Calculated properties

Li8PbO6 (#148), at 2.5 GPa / LAK / mean electron effective mass: 0.78 m_e
L12 Pt3Al, lattice parameters set to Pt3In values / DFT-PBEsol / density of states within about 0.2 eV of the Fermi level: 0.761 states/eV per atom / mean Fermi velocity: 3.586 10⁵ m/s / shear modulus (Hill average): 69.34 GPa / Young's modulus (Hill average): 180.8 GPa / elastic constant C11: 228.1 GPa / elastic constant C12: 115.9 GPa
BiSbSe3, isolated sheet / PBE0@PBE (remark: doubtful) / electron affinity: 4.54 eV
CsCl-type RbBr / DFT-PBEsol / volume: 33.8 Å³/atom; vs expt.: RbBr (Fm-3m): volume = 40.65 Å³/atom (diffraction)
W (#225) / DFT-PBE (remark: doubtful: the cell is unstable against strain in DFT) / elastic constant C11: 81.76 GPa / elastic constant C12: 384.7 GPa / elastic constant C44: -138.3 GPa
4H-SiC, initial structure: P63mc, variant 1 / DFT-r2SCAN / static dielectric constant: 10.0; vs expt.: static permittivity = 10 (4H)
HfZr2TiO8 (#6), strained +2.4% in shear between [010] and [100] / DFT-PBE / mean distance to the nearest neighbour: 2.052 Å / shortest distance from Ti to its first shell of neighbours: 1.932 Å / longest distance from Ti to its first shell of neighbours: 2.520 Å
GeSi4C5 (#160), at 5 GPa / GFN1-xTB (tight binding) / volume: 11.4 Å³/atom
Sr2TiZrO6 (#123), at 4.5 GPa / rigid-ion Morse (force field) / volume: 13.0 Å³/atom
zincblende ZnO, (111) plane strained biaxially by +3% / DFT-r2SCAN / mean electron effective mass: 0.17 m_e; vs expt.: unstrained ZnO (wurtzite, P63mc): electron mass = 0.24 m_e
In5Ga3N8 (P-4), +1% biaxial strain in the (001) plane / DFT-PBE / strain normal to the (001) plane: -1.232 %
GeHfO4 (P-3m1), P3m1 order with 25% unlike pairs / DFT-r2SCAN / density: 3.513 g/cm³ / mean distance to the nearest neighbour: 1.805 Å
PtRu3GeSi3 (Pm) / DFT-PBE / density of states within about 0.2 eV of the Fermi level: 0.466 states/eV per atom
HfTaCSi (R3m) / SevenNet-l3i5 (machine-learned potential) / elastic constant C44: 99.47 GPa / Poisson's ratio (Hill average): 0.302 / longitudinal speed of sound in a polycrystal: 4.970 km/s / transverse speed of sound in a polycrystal: 2.647 km/s / elastic Debye temperature: 358.6 K
In3GaSe3S, sheet, +1.5% biaxial strain in its plane / DFT-r2SCAN / ionization energy: 6.15 eV
TiSnTe4 (#10), lattice parameters set to ZrSnTe4 values / rev-vdW-DF2 / density of states within about 0.2 eV of the Fermi level: 0.551 states/eV per atom
cubic HgF2, at 2.5 GPa / DFT (LDA) / volume: 13.3 Å³/atom; vs expt.: HgF2 (Fm-3m) at ambient pressure: volume = 14.17 Å³/atom (diffraction)
Fe4Co2PtNi (#12), (001) plane strained biaxially by -2% / DFT-PBE / lattice constant a: 8.746 Å / lattice constant b: 5.031 Å / lattice constant c: 4.498 Å / density: 10.53 g/cm³ / mean distance to the nearest neighbour: 2.496 Å / shortest distance from Co to its first shell of neighbours: 2.496 Å
Ni5B (#139), lattice parameters set to Pd5B values / DFT-PBE / calculated band gap: 0.00 eV
rutile (TiO2), strained +3.6% in shear between [110] and [001] / DFT-HSE06 / calculated band gap: 3.29 eV; vs expt.: unstrained TiO2 (rutile, P42/mnm): band gap = 3.0 eV
PbGe (#166) / DFT-r2SCAN (remark: doubtful: it includes the strain energy of another functional's geometry) / formation energy: 0.22 eV/atom
Rb2AgSbI6 (#123) / MACE-MPA-0 (machine-learned potential) / formation energy: -0.91 eV/atom
Ta6AsP5 (P-62m), +2% uniaxial strain along [0001] / PET-OMat-S (machine-learned potential) / energy relative to the unstrained cell: 4.714 meV/atom / uniaxial stress, positive in tension: 4.937 GPa
Zn3P2 (#224) / DFT-r2SCAN / formation energy: -0.08 eV/atom; vs expt.: Zn3P2 (P42/nmc): formation enthalpy = -159.1 kJ/mol (298 K)